Simulation summary

Within LDA, Sc3CoPt2 (P4/mmm) (at 4 GPa) (remark: doubtful) is found to have a maximum atom-resolved spin moment of 0.000 μB. Mo3Co4Sn2 (P-3m1) (+3.38% shear strain between [1-100] and [0001]) was studied in WC, where its electronic DOS in a window of about ±0.2 eV centered on the Fermi energy equals 1.149 states/eV per atom, its degree of spin polarisation around E_F equals -29.83 % and its maximum atom-resolved spin moment equals 1.339 μB. Within HSE06, Cr4PtPdNi2 (Cmmm) (at 10 GPa) is found to have an electronic DOS in a window of about ±0.2 eV centered on the Fermi energy of 0.576 states/eV per atom. Within vdW-DF2, TaWMoN3 (R3) (+1.5% uniaxial strain along [0001]) is found to have an electronic DOS in a window of about ±0.4 eV centered on the Fermi energy of 0.444 states/eV per atom. Ta5Ti3 (Im-3m) was studied in EAM (force field), where its polycrystalline longitudinal elastic wave velocity v_l equals 4.329 km/s, its S-wave velocity of the polycrystalline material equals 2.151 km/s and its Debye temperature from elastic constants equals 274.8 K. NbAs (I41md) (+1.5% shear strain between [100] and [001]) was studied in HSE03, where its calculated E_gap equals 0.00 eV. In experiments on unstrained NbAs (I41md), the band gap is 0 eV (metallic, no gap). Within HSE06, PdNiCuSb (Pmmm) (remark: without LO-TO splitting) is found to have a highest-frequency Γ mode without LO–TO splitting of 212 cm^-1. LiRuO3 (R3c) was studied in r²SCAN, where its calculated E_gap equals 0.00 eV. Ni2C (P42/mnm) was studied in r²SCAN, where its volume equals 9.5 A^3/atom. Sn4Zn4S7Se (P3m1) was studied in r²SCAN+rVV10, where its density equals 4.181 g/cm^3, its average nearest-neighbor distance equals 2.454 Å, its cell length a equals 3.791 Å, its cell length c equals 33.18 Å and its ⟨d_NN⟩ (Sn site, 3-fold coordination) equals 2.638 Å. Within r²SCAN, K2MnCl4Br2 (I4/mmm) (+2.4% uniaxial strain along [001], other dimensions held) is found to have a net spin moment of 0.33 μB/atom. Within r²SCAN, Li3SbS3 (R-3) (+1% biaxial strain in the (0001) plane) is found to have an ε_⊥ (normal to the (0001) plane) of -0.439 %. Within PBEsol, ZrGe2 (P6222) is found to have a volume of 17.7 A^3/atom. As measured, ZrGe2 (Cmcm) has a volume of 17.78 Å³/atom (diffraction). Within LDA, In2BiAs (P-4m2) (on the lattice of In2BiSb) is found to have a Voigt–Reuss–Hill shear modulus of 18.41 GPa, an E_VRH of 45.69 GPa, a single-crystal elastic constant C11 of 56.31 GPa, a single-crystal elastic constant C12 of 11.61 GPa, a single-crystal elastic constant C13 of 20.36 GPa and a single-crystal elastic constant C33 of 47.16 GPa. Within r²SCAN, Re3Pt12Cu (P4/mmm) (remark: doubtful: the cells may be in different spin or electronic states, so their differences needn't come from the stated change) is found to have a cell length a of 3.903 Å. Within r²SCAN+D3(BJ), As4Te3S3 (Cm) is found to have a volume of 25.3 A^3/atom. Within PBEsol, Tl2NiCl5 (I4mm) is found to have a directionally averaged hole effective mass (harmonic mean) of 2.524 m₀, a Voigt–Reuss–Hill shear modulus of 3.18 GPa, an E_VRH of 9.02 GPa, a single-crystal elastic constant C11 of 25.81 GPa, a single-crystal elastic constant C12 of 14.32 GPa and a single-crystal elastic constant C13 of 15.91 GPa. Within HSE06, La3ScPt4 (P4/mmm) (on the lattice of Ca3ScPt4) is found to have a calculated E_gap of 0.00 eV. CaMgAuSi2 (I-4m2) (on the lattice of SrMgAuSi2) was studied in r²SCAN, where its average nearest-neighbor distance equals 2.656 Å and its ⟨d_NN⟩ (Ca site, 16-fold coordination) equals 3.378 Å. NbPdSi (Pnma) (-1.2% biaxial strain in the (010) plane) was studied in PBEsol (remark: doubtful: the average over energy may be far from the value at the Fermi level itself, and can even change the other way), where its electronic DOS in a window of about ±0.4 eV centered on the Fermi energy equals 0.572 states/eV per atom. Ca3NiO4 (R-3c) was studied in PBEsol, where its net spin moment equals 0.25 μB/atom. Within LDA, RbKNaP (P63mc) is found to have a single-crystal elastic constant C13 of 11.56 GPa, a single-crystal elastic constant C33 of 29.01 GPa, a single-crystal elastic constant C44 of 10.80 GPa, a Voigt-Reuss-Hill Poisson ratio ν_VRH of 0.256, a polycrystalline longitudinal elastic wave velocity v_l of 3.765 km/s and a S-wave velocity of the polycrystalline material of 2.157 km/s. SrHOBr (P63mc) was studied in HSE06, where its calculated E_gap equals 5.78 eV. Within SevenNet-0 (machine-learned potential), Ru2CoAl3 (Cmmm) is found to have a Voigt–Reuss–Hill shear modulus of 62.59 GPa, an E_VRH of 167.3 GPa, a Voigt-Reuss-Hill Poisson ratio ν_VRH of 0.337, a polycrystalline longitudinal elastic wave velocity v_l of 5.925 km/s, a S-wave velocity of the polycrystalline material of 2.941 km/s and a Debye temperature from elastic constants of 417.1 K. Within B1WC, Ba2AuN (R-3m) is found to have a volume of 27.0 A^3/atom. Within r²SCAN, Sc3GeN (Pm-3m) (at 12 GPa) is found to have an electronic DOS in a window of about ±0.2 eV centered on the Fermi energy of 0.499 states/eV per atom. Pd3CuO (Pm-3m) was studied in HSE06 (remark: doubtful: it includes the strain energy of another functional's geometry), where its E_f equals -0.06 eV atom⁻¹. Fe2NiAl3 (P4/mmm) was studied in PBEsol, where its net spin moment equals 0.14 μB/atom. Within r²SCAN, VWMoMn (P4/nmm) is found to have an electronic DOS in a window of about ±0.4 eV centered on the Fermi energy of 0.493 states/eV per atom and an energy relative to the F-43m ordering of 4.286 meV atom⁻¹. Within LDA, Fe7Si2O12 (C2/c) is found to have a volume of 9.6 A^3/atom. NaGaTe2 (P-4m2) (+0.5% biaxial strain in the (001) plane) was studied in PBEsol, where its lowest photon energy hν with α ≥ 10 μm⁻¹ equals 2.279 eV, its R at 589 nm equals 27.65 %, its refractive index n (λ = 589 nm) equals 3.188, its imaginary refractive index (589 nm) equals 0.290, its refractive index n (λ = 193 nm) equals 1.416 and its imaginary refractive index (193 nm) equals 2.123. Within r²SCAN, RuCoPbO6 (P312) (-0.75% uniaxial strain along [0001]) is found to have a calculated E_gap of 0.00 eV.